{"formula": "FeSO4", "sg": "Pnma", "xc": "DFT (r2SCAN)", "unit cell dimension a [Å]": 8.713, "b [Å]": 6.782, "unit-cell parameter c [Å]": 4.798, "measured": "a = 8.704, b = 6.801, c = 4.787 Å (293 K, diffraction, on the paper's own axes)"}
{"formula": "sulvanite copper niobium selenide", "xc": "MS2", "atomic volume [Å³/atom]": 22.1}
{"formula": "Cu2NiSn", "sg": "Fm-3m", "xc": "r2SCAN+D4", "atomic volume [Å³/atom]": 13.3, "measured": "volume = 13.26 Å³/atom (diffraction)"}
{"formula": "O3-LCO", "xc": "rVV10", "remark": "without LO-TO splitting", "ω_max(Γ) [1/cm]": 564, "measured": "highest zone-centre phonon = 595 cm⁻¹ (rhombohedral layered, Raman spectroscopy)"}
{"formula": "double perovskite barium nickel tungstate", "xc": "r2SCANh", "remark": "in its own antiferromagnetic order", "net spin moment [Bohr magnetons per atom]": 0.00}
{"formula": "In2BP3O12", "sg": "No. 176", "xc": "rVV10", "calculated minimum direct band gap [eV]": 3.66}
{"formula": "natalyite (NaVSi2O6)", "xc": "AM05", "net spin moment [Bohr magnetons per atom]": 0.20}
{"formula": "tetragonal WSi2", "sg": "I4/mmm", "xc": "BEEF-vdW", "elastic modulus C33 [GPa]": 541, "elastic modulus C44 [GPa]": 204, "elastic modulus C66 [GPa]": 206, "measured": "C33 = 552.3 GPa, C44 = 211.6 GPa, C66 = 217.5 GPa"}
{"formula": "lithium iodate (LiIO3)", "sg": "No. 173", "xc": "DFT (PBEsol)", "high-frequency dielectric constant ε_∞": 4.02, "measured": "electronic permittivity = 3.06 (along c, measured optical dielectric tensor)"}
{"formula": "potassium disilicate (K2Si2O5)", "sg": "No. 9", "xc": "BLYP", "remark": "it relaxed far from the starting structure", "unit cell dimension a [Å]": 17.048, "b [Å]": 11.505, "unit-cell parameter c [Å]": 10.217, "∠(a, c) [deg]": 116.92}
{"formula": "monoclinic WO2", "sg": "P21/c", "xc": "DFT-LDA", "heat of formation [eV/atom]": -2.31, "measured": "formation enthalpy = -1.98 eV/atom"}
{"formula": "CeB6", "sg": "Pm-3m", "xc": "BLYP", "atomic volume [Å³/atom]": 10.2, "measured": "volume = 10.12 Å³/atom (165 K, diffraction)"}